Calculated properties

monoclinic lanthanum dititanate; SevenNet-0 (machine-learned potential); mean atomic volume: 13.0 Å3/atom [lab value: volume = 12.65 Å³/atom (diffraction)]
FeOsBaO6 [P-31m, trigonal]; DFT-HSE06; largest atomic spin magnetic moment: 3.213 μB